Formula & Symmetry & measured & Method & Result \\
\hline
tetragonal AlZr$_{2}$Sc & P4/mmm & - & rVV10 & enthalpy of formation -0.27 eV atom⁻¹ \\
tetragonal NbKO$_{3}$ & P4mm & volume 12.98 Å³/atom (diffraction) & DFT-r2SCAN & atomic volume 13.0 Å³/atom \\